Computed values

With r²SCAN+rVV10, we obtain for the (111) face of B2S3 (#8) (remark: perhaps lowered by a distortion) a γ_surf of 0.5 J m⁻².
Calculations on Ti2NbAu2B4 (#12) with r2SCAN yield a heat of formation of -0.8 eV per atom.
With r²SCAN+rVV10, we obtain for the (011) face of Hg5Cd12GeSe6S12 (#1) a γ_surf of 0.4 J m⁻².
Calculations on Ag9Au17Te (#44) with r2SCAN yield a volume of 18 Å³/atom.
Calculations on BaLu2Hf4S12 (P-1) with r²SCAN+rVV10 yield a bulk elastic modulus of 40 GPa.
With the Bethe-Salpeter equation (on r²SCAN's bands, from HSE06's gap), we obtain for InAlCl4 (#14) (gap: HSE06) an excitation energy of the lowest bright exciton (using the HSE06 band gap) of 4.17 eV.
Calculations on CsLiMg2O3 (#40) with r2SCAN yield a volume of 14 Å³/atom.
Calculations on the (112) face of Sr5Ge3 (#130) with r2SCAN yield an electron work function of 2.1 eV.
With HSE06, we obtain for InSeS (#14) a theoretical band gap Eg of 2.1 eV.
With r2SCAN, we obtain for the (103) surface of Mg2TeS (I-42d) a γ_surf of 0.6 J m⁻².
Calculations on the (0001) face of LiMgGeS3 (#162) (against: water) with r²SCAN+rVV10 yield a semilocal IP of 4.41 eV and an electron affinity at the semilocal level of 1.79 eV.
With band alignment in G0W0 (on r²SCAN's bands), we obtain for the (010) surface of InNbMoO7 (Pca21) an ionization energy (G0W0) of 9.91 eV and a one-shot GW electron affinity at the most stable facet of 5.82 eV.
Calculations on CuBe3AlO5 (#186) with r²SCAN+U yield a volume of 8 Å³/atom.
With r2SCAN, we obtain for Ba3Pd2 (#58) a heat of formation of -0.5 eV per atom.
Calculations on MoZn2Al5 (#143) with r2SCAN yield a net magnetic moment μ of 0.0 μB per atom.
Calculations on HfZrRu2 (#225) with r2SCAN yield a bulk elastic modulus of 202 GPa.
Calculations on H in an interstitial position in CaFe2O4-type BaGd2O4 with r2SCAN yield a relaxation volume Ω_rel of an interstitial hydrogen atom of 4.9 Å3 and a change in the cell's net magnetic moment due to a single hydrogen interstitial of 0.05 μ_B.
With r²SCAN+rVV10, we obtain for RaAc11Sb4Te8 (#164) a ρ of 7.63 g/cc, an E_compound − E_competing phases of 8 meV per atom, a cohesive energy of 4.86 eV per atom and a D(EF) of 0.42 per eV per atom.
Calculations on Sr5O4(O2) (#12) with HSE06 yield a heat of formation of -2.5 eV per atom.
Calculations on HfSi2P4 (R-3m) with r2SCAN yield a net magnetic moment μ of 0.0 μB per atom.
Measurements on CuAlS2 (I-42d) find a band gap of 3.5 eV (optical absorption and thermoreflectance) and a density of 3.47 g/cm³ (chalcopyrite). With r²SCANh, we obtain for chalcopyrite CuAlS2 (I-42d) a theoretical direct gap Eg^dir of 3.01 eV and a ρ of 3.49 g/cc.
With r2SCAN, we obtain for Ta8N13 (#38) a Wulff shape elongation of 1.01, a flatness of the crystal's equilibrium form of 1.2, a surface area fraction of the dominant form on the equilibrium crystal shape of 47 %, a weighted surface energy of the Wulff shape of 1.28 J m⁻², a formation energy E_f of 5 nm NPs of -1.100 eV per atom and a sphericity of the Wulff shape of 0.88.
Calculations on La2Ir3Al9 (#63) with r2SCAN yield a spin polarization of the current (negative for minority spin) of 0.00 %, a lowest intraband plasma frequency over all polarization directions of 2.13 eV, a largest principal value of the plasma frequency tensor of 3.46 eV, a resistivity–mean free path product of 24.3 10⁻¹⁶ Ω m², a product of bulk resistivity and mean free path along the most favourable axis of 18.4 10⁻¹⁶ Ω m² and a ρ × λ (worst-case axis) of 45.5 10⁻¹⁶ Ω m².
Calculations on SrNb8O14 (Pbam) with r2SCAN yield a bulk elastic modulus of 190 GPa.